DFT results

1. Pb$_4$SnS$_3$Se$_2$ (space group I4mm): r2SCAN (remark: doubtful: the gap is so narrow that the bands may be inverted) average electron effective mass 0.23 m_e
2. Y$_{10}$CuAu (space group I4/mmm), using the La$_{10}$CuAu cell parameters: r2SCAN mean nearest-neighbour distance 3.418 Å, average distance from the Y site to its first coordination shell 3.665 Å
3. Ta$_2$P$_3$ (space group P-6m2), using the Mo$_2$P$_3$ cell parameters: r2SCAN electrical resistivity at 300 K 78.6 μΩ·cm
4. FrGaO$_2$ (space group I-42d): r2SCAN (remark: without LO-TO splitting) top zone-centre optical mode 823 cm^-1
5. In$_6$AlSb$_7$ (space group I-4m2): r2SCAN theoretical density 5.419 g/cc, mean nearest-neighbour distance 2.806 Å, lattice parameter along the a axis 4.599 Å, c-axis length 45.43 Å, mean Sb-site bond distance (CN = 4) 2.815 Å
6. InGa$_2$B$_2$Bi$_5$ (space group R3m): HSE06 computed energy gap 0.00 eV
7. Ca$_2$Cu$_2$AsSb (space group P-6m2), (10-10) in-plane biaxial strain of +1.2%: r2SCAN c-axis length 8.190 Å, theoretical density 5.073 g/cc, mean nearest-neighbour distance 2.705 Å, minimum first-shell distance around Sb 2.488 Å, maximum distance from Sb to its first-shell neighbors 2.496 Å, strain perpendicular to the (10-10) plane -0.602 %
8. indium(I) bromide (space group Cmcm): LDA volume 29.1 Å³ per atom; vs observed: volume = 32.67 Å³/atom (diffraction)
9. KCd2InSe2S2 (space group Fmm2): r2SCAN lowest q = 0 optical phonon frequency ν$_{opt}$ (minus sign if imaginary) 48.53 cm^-1, ε$_∞$ (isotropic average) 5.410, directionally averaged long-wavelength refractive index 2.326
10. sodium silicide (space group P3m1): HSE06+D3(BJ) computed energy gap 0.00 eV
11. SrAu$_2$AlSn (space group Imm2): r2SCAN+rVV10 volume 23.0 Å³ per atom
12. CoAl$_4$ (space group R-3m): r2SCAN magnetic moment per atom 0.18 μ_B/atom